Calculated properties

- Ag2KPS4 [No. 121], at a pressure of 2 GPa: PBEsol lattice constant a 6.497 Å, lattice constant c 7.915 Å, density 4.115 g/cm³, mean distance to the nearest neighbour 2.298 Å, shortest distance from Ag to its first shell of neighbours 2.518 Å, longest distance from Ag to its first shell of neighbours 2.518 Å [expt.: Ag2KPS4 (I-42m) at ambient pressure: a = 6.647, c = 8.169 Å (diffraction)]
- scandium aluminum nitride ScAlN2 [No. 160], (10-10) biaxial strain, ε = +1.5%: PBEsol lattice constant a 3.231 Å, lattice constant c 16.43 Å, density 3.309 g/cm³, mean distance to the nearest neighbour 1.958 Å, shortest distance from N to its first shell of neighbours 1.914 Å, longest distance from N to its first shell of neighbours 2.148 Å
- beta-AlAgO2: PBEsol lattice constant a 5.351 Å, lattice constant b 6.894 Å, lattice constant c 5.447 Å, density 5.516 g/cm³, mean distance to the nearest neighbour 1.898 Å, shortest distance from Ag to its first shell of neighbours 2.297 Å [expt.: a = 5.431, b = 6.98, c = 5.375 Å (diffraction, on the paper's own axes)]
- Li2PNO2 [No. 36], (010) biaxial strain, ε = +3%: PBEsol lattice constant a 9.302 Å, lattice constant b 5.316 Å, lattice constant c 4.843 Å, density 2.520 g/cm³, mean distance to the nearest neighbour 1.706 Å, shortest distance from P to its first shell of neighbours 1.563 Å [expt.: Li2PNO2 (Cmc21): a = 9.069, b = 5.4, c = 4.686 Å (powder X-ray diffraction, on the paper's own axes)]
- Li2AuAgSn2 intermetallic [No. 187]: LDA lattice constant a 4.633 Å, lattice constant c 5.939 Å, density 8.365 g/cm³, mean distance to the nearest neighbour 2.768 Å, shortest distance from Sn to its first shell of neighbours 2.675 Å, longest distance from Sn to its first shell of neighbours 3.063 Å
- tantalum nickel silicide TaNiSi [No. 216]: PBEsol lattice constant a 5.611 Å, density 10.07 g/cm³, mean distance to the nearest neighbour 2.429 Å
- GeBi3SbTe7 [No. 156]: rev-vdW-DF2 lattice constant a 4.367 Å, lattice constant c 23.90 Å, density 7.210 g/cm³, mean distance to the nearest neighbour 3.071 Å, shortest distance from Bi to its first shell of neighbours 3.078 Å, longest distance from Bi to its first shell of neighbours 3.272 Å
- zirconium tantalum tungsten nitride ZrTaW4N6 [No. 156], (0001) biaxial strain, ε = +1.5%: PBEsol lattice constant a 2.966 Å, lattice constant c 16.55 Å, density 14.37 g/cm³, mean distance to the nearest neighbour 2.166 Å, shortest distance from Ta to its first shell of neighbours 2.208 Å, longest distance from Ta to its first shell of neighbours 2.208 Å
- Ge2Si9C [P3m1], +0.8% biaxial strain in the (0001) plane: PBEsol lattice constant a 3.780 Å, lattice constant c 18.62 Å, density 2.954 g/cm³, mean distance to the nearest neighbour 2.261 Å, shortest distance from Si to its first shell of neighbours 1.922 Å, longest distance from Si to its first shell of neighbours 2.427 Å
- barium cobalt gallium oxide Ba2CoGaO5 [No. 46]: PBE+U lattice constant a 17.51 Å, lattice constant b 5.676 Å, lattice constant c 5.535 Å
- CrAl5 intermetallic [No. 182], (0001) biaxial strain, ε = +0.75%: PBE lattice constant a 4.865 Å, lattice constant c 8.730 Å, density 3.469 g/cm³, mean distance to the nearest neighbour 2.713 Å, shortest distance from Cr to its first shell of neighbours 2.707 Å, longest distance from Cr to its first shell of neighbours 2.809 Å
- beta-Y2Si2O7 [No. 12], (001) biaxial strain, ε = +3%: PBEsol lattice constant a 7.063 Å, lattice constant b 9.234 Å, lattice constant c 4.587 Å, density 3.936 g/cm³, mean distance to the nearest neighbour 1.752 Å, shortest distance from Si to its first shell of neighbours 1.637 Å [expt.: Y2Si2O7 (C2/m): a = 6.875, b = 8.97, c = 4.721 Å (powder diffraction, on the paper's own axes); unstrained Y2Si2O7 (keiviite, monoclinic, thortveitite group, C2/m): density 4.05 g/cm³]